Simulation summary

compound & space group & case & experiment & functional & remark & result \\
\hline
wurtzite GaP & - & - & GaP (P63mc): band gap 2.19 eV (nanostructure, film, 10 K, photoluminescence excitation) & GGA-PBE & - & computed lowest direct band-gap energy E$_{dir}$ 1.440 eV \\
trigonal SrGe$_2$ & - & La at the Sr position (La$_{Sr}$), 1-in-9 replacement & - & GGA-PBE & - & substitution energy -0.18 eV \\
TiNb$_3$C$_2$N$_2$ & P$\bar{6}$m2 & (11$\bar{2}$0) facet, 7.6 Å thick & - & GGA-PBE & - & average nearest-neighbor distance 2.089 Å; slab thickness between the outermost nuclei 6.138 Å; shortest interatomic distance 1.956 Å \\
hexagonal Pd$_2$Ge & - & - & - & GGA-PBEsol & - & density of electronic states g(E) within roughly 0.4 eV on either side of the Fermi level 0.222 states/eV per atom \\
ordered Ta$_{0.5}$Nb$_{0.5}$Ru & P4/mmm & (110) facet, 10.7 Å thick & - & rVV10 & doubtful & density of electronic states g(E) within roughly 0.2 eV on either side of the Fermi level 0.969 states/eV per atom \\
wurtzite SnC & - & (11$\bar{2}$0) facet, 7.1 Å film with H-terminated surfaces & - & HSE06@PBE & - & EA 1.78 eV \\
CsCl-type MnHg & Pm$\bar{3}$m & neutral antisite Hg on the Mn sublattice (Hg$_{Mn}$), 32-site supercell, μ_Mn at the Mn-rich limit & - & MACE-MPA-0 (machine-learned potential) & - & E$_{form}$ -0.29 eV \\
TaMoS$_2$Se$_2$ & P$\bar{6}$m2 & As at the Se position (As$_{Se}$), 1-in-8 replacement & - & DFT-LDA & doubtful: it includes the strain energy of another functional's geometry & substitution energy 1.54 eV \\
L12 Ni3Fe & Pm-3m & (111) surface, 8.1 Å film & - & WC & doubtful & spin polarisation near the Fermi level -63.83 % \\
Sb$_2$S$_3$ & C2/m & isolated sheet, 2L & - & PBE+D3(BJ) & - & EA 4.79 eV \\
MgTe & - & (11$\bar{2}$0) thin film, around 9 angstroms thick, outermost tellurium swapped out for selenium & - & HSE & - & computed energy gap 3.52 eV \\
GeBiSbSe$_4$ & R3m & isolated sheet, 2L & - & rev-vdW-DF2 & doubtful & work function φ 5.87 eV \\
SiTeS & I2$_1$2$_1$2$_1$ & - & - & PW91 & - & polycrystalline longitudinal sound velocity 3.222 km s⁻¹; polycrystalline shear wave velocity 1.962 km s⁻¹; Debye temperature derived from elastic moduli 209.1 K \\
PtSeTe & P3m1 & - & - & GGA-PBE & - & density of electronic states g(E) within roughly 0.2 eV on either side of the Fermi level 0.374 states/eV per atom \\
Cs$_2$ZnBr$_4$ & Pnma & Cl at the Br position (Cl$_{Br}$) (site 3 of 3), 1-in-16 replacement & - & GGA-PBE & - & substitution energy -0.29 eV \\
SiO$_2$ & Pna2$_1$ & neutral O vacancy defect (Vac$_{O}$) (site 2 of 2), supercell of 24 atoms & - & GGA-PBEsol & - & avg. 1NN radial relaxation around the defect (+ outward, − inward) -0.299 Å; max. displacement of host atoms 0.587 Å \\
IrCuAl$_2$ & P4/mmm & (110) facet, 10.5 Å thick & - & GGA-PBE & doubtful & density of electronic states g(E) within roughly 0.2 eV on either side of the Fermi level 0.365 states/eV per atom \\
Zr$_2$W$_2$C$_3$ & R3m & Cl at the C position (Cl$_{C}$) (site 2 of 3), 1-in-12 replacement & - & DFT-LDA & doubtful: it includes the strain energy of another functional's geometry & substitution energy 1.26 eV \\
Si$_4$Ge$_3$C & P3m1 & - & - & GGA-PBE & doubtful: the cell and its end members may not have kept one structure & formation energy referenced to the P63mc phases of SiC and SiGe 332.6 meV/atom \\
CaBiS$_2$F & - & isolated sheet & - & r²SCAN & - & EA 4.05 eV \\
Ta$_2$O$_5$ & Cmmm & (010) facet, 6.5 Å thick & - & GGA-PBE & - & ionization potential 5.56 eV \\
zinc blende AlAs & F$\bar{4}$3m & (110) facet, 4.1 Å thick & bulk AlAs (zincblende, F-43m): smallest direct gap 3.14 eV (300 K, transmission) & LAK & - & computed lowest direct band-gap energy E$_{dir}$ 2.719 eV \\
rock salt CsI & - & - & CsI (Pm-3m): band gap 6.2 eV & DFT-LDA & - & computed energy gap 3.69 eV \\
SnGeS4 & - & sheet & - & SCAN & - & EA 5.54 eV \\